In the lab, SrP (P-62m) shows a volume of 28.14 Å³/atom (diffraction). Calculations on SrP (space group C2/m) with r2SCAN yield an atomic volume of 31.4 Å³/atom.

Calculations on Sc₂In₃N₅ (space group Imm2) with r2SCAN yield an atomic volume of 15.1 Å³/atom.

Calculations on BeSe (space group P4₂/mnm) with r2SCAN+D3(BJ) yield an atomic volume of 17.7 Å³/atom.

Calculations on ScInS₃ (space group Cmc2₁) with LDA yield an atomic volume of 22.1 Å³/atom.

Calculations on MgAu₂Al (space group P6₃/mmc) with LDA yield an atomic volume of 17.3 Å³/atom.

Measurements on TiPdGe (P-62m) find a volume of 15.52 Å³/atom (293 K, diffraction). With r2SCAN-L, we obtain for TiPdGe (space group P6̄2m) an atomic volume of 15.7 Å³/atom.

In experiments on PbS (Fm-3m), the volume is 25.91 Å³/atom (150 K, diffraction). Calculations on galena (PbS) with LDA yield an atomic volume of 25.1 Å³/atom.

Calculations on Ti2S3Se (space group Pm) with rVV10 yield an atomic volume of 20.4 Å³/atom.

Calculations on Ba2AuP (space group R-3m) with r2SCAN yield an atomic volume of 36.7 Å³/atom.

Experimentally, CClN (Pmmn) has a volume of 21.63 Å³/atom (diffraction). With HSE06+D3, we obtain for CClN (space group Pmmn) an atomic volume of 21.5 Å³/atom.

Calculations on NaTaSe₂ (space group P6̄m2) with SCAN+rVV10 yield an atomic volume of 19.9 Å³/atom.

Calculations on MoPd3 (space group P63/mmc) with r2SCAN yield an atomic volume of 14.9 Å³/atom.

With r2SCAN, we obtain for MgTiCu₄In₂ (space group P4/mmm) an atomic volume of 15.3 Å³/atom.

Calculations on Co₃NiCu₈ (space group P3̄m1) with PBEsol yield an atomic volume of 11.0 Å³/atom.

Calculations on KNa₇Se₄ (space group P4̄3m) with PET-OMAD-S (machine-learned potential) yield an atomic volume of 27.4 Å³/atom.

Measurements on SnS (Pnma) at ambient pressure find a volume of 24.19 Å³/atom (diffraction). With r2SCAN, we obtain for alpha-SnS (space group Pnma) (at 3 GPa) an atomic volume of 23.4 Å³/atom.